Calculated properties

Q: What does PBEsol give for Rb3K2CuAsP (No. 160)?
A: The calculated VBM–CBM gap is 0.82 eV.

Q: What does r²SCAN give for PtMn (No. 123)?
A: The calculated VBM–CBM gap is 0.00 eV.
When PtMn (P4/mmm) is measured, the band gap is 0 eV (metallic, no gap).